compound & symmetry & functional & remark & result & measured \\
\hline
Ir3BSb & P21/m & r2SCAN+rVV10 & - & formation energy from the elements -0.1 eV atom⁻¹ & - \\
Mo$_2$O$_{14}$Tc$_3$Th & No. 166 & r2SCAN+U & - & largest atomic magnetic moment 1.48 μB; magnetisation μ$_{0M}$ 0.00 T; energy of the lowest non-ferromagnetic order relative to the ferromagnetic state -156 meV per magnetic atom & - \\
HfO$_5$V$_2$ & No. 166 & r2SCAN+U & - & formation energy from the elements -2.8 eV atom⁻¹ & - \\
CuLa$_2$O$_5$Sr & No. 123 & r²SCAN & - & ρ$_{calc}$ 6.31 g/cm³; energy above the convex hull of competing phases 99 meV/atom; E$_{coh}$ per atom 5.90 eV atom⁻¹ & - \\
MoN$_5$Sc$_3$ & No. 1 & r²SCAN & - & ρ$_{calc}$ 4.50 g/cm³; energy above the convex hull of competing phases 147 meV/atom; E$_{coh}$ per atom 6.09 eV atom⁻¹ & - \\
Mg3NbO5 & C2/m & r²SCAN & - & ρ$_{calc}$ 4.20 g/cm³; energy above the convex hull of competing phases 168 meV/atom; E$_{coh}$ per atom 5.64 eV atom⁻¹ & - \\
HfTiReAu & P4/nmm & r²SCAN & - & ρ$_{calc}$ 14.83 g/cm³; energy above the convex hull of competing phases 156 meV/atom; E$_{coh}$ per atom 5.88 eV atom⁻¹; density of states at the Fermi level 0.72 per eV per atom & - \\
S$_2$SeTi$_2$ & No. 36 & r2SCAN+rVV10 & the magnetic order is undecided & largest atomic magnetic moment 0.41 μB; magnetisation μ$_{0M}$ 0.00 T; abs((N_↑ − N_↓)/(N_↑ + N_↓)) at E$_F$ 0.00 %; energy of the lowest non-ferromagnetic order relative to the ferromagnetic state -2 meV per magnetic atom & - \\
Se$_5$Sr$_3$Zr & No. 63 & r²SCAN & - & ρ$_{calc}$ 4.67 g/cm³; energy above the convex hull of competing phases 104 meV/atom; E$_{coh}$ per atom 4.64 eV atom⁻¹ & - \\
Fe$_2$GeSn & No. 164 & r²SCAN & - & formation energy from the elements 0.0 eV atom⁻¹ & - \\
Ga$_4$N$_5$Sc & No. 156 & r²SCAN & the magnetic order is undecided & magnetization M 0.0 μB/atom & - \\
GeMgO$_3$ ilmenite & - & HSE & - & computed band gap 5.9 eV & GeMgO3 (Pbca): optical gap 5.68 eV (polycrystal, 295 K, diffuse reflectance) \\